Calculated properties

PBEsol gives a (010)-oriented surface of Pd1 Zn5 in #38 (d_slab = 5.6 Å) (remark: doubtful) a density of states within about 0.2 eV of the Fermi energy of 0.403 states/eV per atom.

mBEEF gives a (10-10)-oriented surface of N3 Ru1 Ta2 in #189 (d_slab = 13.3 Å) (remark: doubtful: it includes the strain energy of another functional's geometry) a surface formation energy of 2.82 J/m2.

LDA predicts that a (110)-oriented surface of Pb3 Se4 Sn1 in #123 (d_slab = 6.1 Å) has a CBM depth below vacuum of 3.42 eV.

HSE06 predicts that a substitutional Si impurity at the Mg site in B1 MgSe (substitution level 1/27) has a ΔE_sub of 3.38 eV.

HSE06 predicts that Fe3 Si1 W2 in #194 (remark: doubtful: it includes the strain energy of another functional's geometry) has a ΔHf of -0.02 eV atom⁻¹.

N12 predicts that Ba1 Ca1 Zn1 in #123 has a density of states within about 0.4 eV of the Fermi energy of 0.931 states/eV per atom.

PBEsol predicts that Ac1 Li2 Rb1 Sb2 in #12 has an average volume per atom of 31.0 Å3/atom.

PBEsol gives a substitutional P impurity at the S site (next to 1 Cd and 3 Mg) in ordered Mg0.4Cd0.6S0.6Se0.4 in #8 (substitution level 1/9) (remark: doubtful: the moment doesn't fit the electron count, so bands are partly filled on this k-mesh) a total spin moment per cell of 0.693 μB and a maximum local spin moment of 0.254 μB.

GW (G0W0 from HSE06) gives a substitutional Au impurity at the Ag site (site 2 of 2) in Ag2 Li1 Sb1 Se4 in #82 (substitution level 1/8) a theoretical energy gap between occupied and unoccupied states of 1.058 eV.

r2SCAN+SOC gives neutral Bi on the Pd site (11-fold site) in As1 Bi1 Pd5 in #123 (28 atoms per supercell, pure elements as reference) an E_form of 2.32 eV.

rVV10 gives a free-standing 2D crystal of Al1 Cr1 Se3 in #36 (1 monolayer) an ionization energy of 5.82 eV.

r2SCAN gives a (001)-oriented surface of Au2 Ho1 in #139 (d_slab = 4.5 Å) (remark: doubtful) a density of states within about 0.2 eV of the Fermi energy of 2.012 states/eV per atom.

r2SCAN predicts that a neutral Zn vacancy in Mg3Y3IrZn2 in P31m (27-atom cell, from the pure elements) has an E_form of 1.03 eV.

r2SCAN predicts that a (010)-oriented surface of Ag1 F2 Na1 in #166 (d_slab = 9.8 Å) has a CBM depth below vacuum of 3.34 eV.

HSE06 predicts that the (001) surface of Ta2WMo6 in C2/m (9.8 Å film) has a theoretical VBM–CBM gap of 0.00 eV.

PBEsol predicts that MgCdZn2S4 in P3m1 has an average electronic part of the relative permittivity of 5.598 and a static refractive index n(0) averaged over directions of 2.366.

HSE06 gives ordered Mg0.5Hg0.25Zn0.25Se in #82 an average volume per atom of 26.2 Å3/atom.

HSE03 predicts that clinopyroxene MgGeO3 in C2/c has a theoretical widest band gap in the vicinity of the Fermi level of 4.264 eV and a theoretical energy gap between occupied and unoccupied states of 4.264 eV. As measured, MgGeO3 (Pbca) has an optical gap of 5.68 eV (polycrystal, 295 K, diffuse reflectance).

r2SCAN predicts that a (001)-oriented surface of C2 Ru1 U2 in #139 (d_slab = 18.5 Å) has a magnetization M of 0.39 Bohr magnetons per atom.

PBEsol gives a substitutional As impurity at the O site (5-fold site) in palmierite-type Ba3V2O8 (substitution level 1/16) a ΔE_sub of 6.55 eV.

r2SCAN gives Ag5 Al7 Sr1 in #8 a cell parameter a of 10.71 angstrom, a lattice parameter b of 9.314 angstrom and a lattice parameter c of 5.499 angstrom.

r2SCAN+SOC gives Sb1 Sc2 Te1 in #123 (remark: doubtful: it includes the strain energy of another functional's geometry) a ΔHf of -1.24 eV atom⁻¹.

PBEsol gives a neutral As vacancy in As3 Mg4 in #220 (56-atom simulation cell, Mg-rich chemical potentials) an E_form of -1.19 eV.

BEEF-vdW predicts that a thin (100)-oriented layer of As2 Au4 Ba1 (ca. 12 Å thick, in the ordered crystal's own setting, outermost Au sites occupied by Hg) has a vacuum work function of 4.55 eV.